{"compound": "VCl", "space_group": "Fm-3m", "method": "DFT-LDA", "remark": "not the ground state; doubtful", "volume [Å³/atom]": 14.9}
{"compound": "cubic perovskite CaSnO3", "method": "SevenNet-l3i5 (machine-learned potential)", "volume [Å³/atom]": 13.4, "experiment": "volume 10.97 Å³/atom (diffraction)"}
{"compound": "HfSn5O6", "space_group": "P-6", "method": "PET-OMat-S (machine-learned potential)", "volume [Å³/atom]": 16.7}
{"compound": "Li2TaNbO6", "space_group": "P4/m", "method": "BLYP+U", "volume [Å³/atom]": 12.0}
{"compound": "Cu3TaTe3Se", "space_group": "R3m", "system": "+2.4% (10-10) biaxial strain", "method": "GGA-PBEsol", "volume [Å³/atom]": 25.2}
{"compound": "ordered InTe0.5S0.5", "space_group": "R-3m", "method": "PET-OMAD-S (machine-learned potential)", "volume [Å³/atom]": 25.4}
{"compound": "Ag", "space_group": "Im-3m", "method": "MS2", "volume [Å³/atom]": 16.9, "experiment": "Ag (Fm-3m): volume 17.05 Å³/atom (293 K, diffraction)"}
{"compound": "TmTbNi8Cd2", "space_group": "R3m", "method": "GGA-PBE", "volume [Å³/atom]": 14.3}
{"compound": "InBC", "space_group": "P-6m2", "method": "MACE-MPA-0 (machine-learned potential)", "remark": "doubtful: it relaxed to a cell whose proportions differ from the given one's by over 8%", "volume [Å³/atom]": 14.5}
{"compound": "ZrTa7C8", "space_group": "P2/m", "system": "at 7.5 GPa", "method": "PET-OMAD-S (machine-learned potential)", "volume [Å³/atom]": 10.9}
{"compound": "Li2TaNbS6", "space_group": "R3", "method": "PW91", "volume [Å³/atom]": 19.6}
{"compound": "MgZnO2", "space_group": "Ima2", "method": "rigid-ion Morse (force field)", "volume [Å³/atom]": 12.4}
{"compound": "fcc Fe", "space_group": "Fm-3m", "method": "PET-OMat-S (machine-learned potential)", "remark": "not the ground state", "volume [Å³/atom]": 10.3, "experiment": "volume 11.89 Å³/atom (diffraction)"}
{"compound": "Ba3Al2Sn2", "space_group": "Immm", "method": "r2SCAN meta-GGA", "volume [Å³/atom]": 36.0, "experiment": "volume 35.41 Å³/atom (diffraction)"}
{"compound": "Na4Zn2CS2", "space_group": "P4/mmm", "method": "GGA-PBE", "volume [Å³/atom]": 19.0}
{"compound": "MgSn2Zn5Te8", "space_group": "P3m1", "method": "GGA-PBE", "volume [Å³/atom]": 33.4}
{"compound": "HfMo3N4", "space_group": "P-3m1", "system": "-3% (0001) biaxial strain", "method": "GGA-PBEsol", "volume [Å³/atom]": 9.8}
{"compound": "ordered MgS0.8Se0.2", "space_group": "I-4m2", "method": "LAK", "volume [Å³/atom]": 23.4}
{"compound": "PbSnCl6", "space_group": "R3", "method": "PBEsol+D3(BJ)", "volume [Å³/atom]": 27.0}
{"compound": "InGaPSb", "space_group": "P3m1", "method": "PET-OMat-S (machine-learned potential)", "volume [Å³/atom]": 28.2}
{"compound": "Ba2CaTi3O9", "space_group": "Amm2", "system": "+0.75% (001) biaxial strain", "method": "MACE-MPA-0+D3(BJ) (machine-learned potential)", "volume [Å³/atom]": 12.7}
{"compound": "Nb3W3C5", "space_group": "Cm", "system": "+1.6% uniaxial strain along [100]", "method": "GGA-PBE", "volume [Å³/atom]": 11.8}
{"compound": "RuIr2NbO8", "space_group": "Cmm2", "system": "-1% (001) biaxial strain", "method": "GGA-PBEsol", "volume [Å³/atom]": 10.8}
{"compound": "bct Sn", "space_group": "I4/mmm", "method": "GGA-PBEsol", "volume [Å³/atom]": 26.2, "experiment": "volume 29.51 Å³/atom (diffraction)"}
{"compound": "BaSrZr2O6", "space_group": "P4/mmm", "system": "+1.2% (001) biaxial strain", "method": "rigid-ion Morse (force field)", "volume [Å³/atom]": 14.9}
{"compound": "CsY2CAs", "space_group": "P4mm", "method": "PET-MAD-S 1.6 (machine-learned potential)", "volume [Å³/atom]": 34.8}
{"compound": "Ta3W2Al5", "space_group": "P4/mmm", "method": "MACE-MPA-0 (machine-learned potential)", "volume [Å³/atom]": 16.2}
{"compound": "TiMoCoAl5", "space_group": "P4/mmm", "system": "uniaxially strained by +1% along [100]", "method": "EAM (force field)", "volume [Å³/atom]": 16.1}
{"compound": "ordered Sn0.5Si0.5O2", "space_group": "P6_3", "method": "GGA-PBE", "volume [Å³/atom]": 19.8}
{"compound": "rhombohedral Bi", "space_group": "R-3m", "method": "PET-OMAD-S (machine-learned potential)", "volume [Å³/atom]": 34.4, "experiment": "volume 35.39 Å³/atom (diffraction)"}
{"compound": "InGaAsBi", "space_group": "Pmm2", "system": "+1.2% (100) biaxial strain", "method": "PET-MAD-S 1.6 (machine-learned potential)", "volume [Å³/atom]": 30.5}
{"compound": "VPtNi", "space_group": "Imm2", "system": "uniaxially strained by -2% along [100]", "method": "MACE-MPA-0 (machine-learned potential)", "volume [Å³/atom]": 13.1}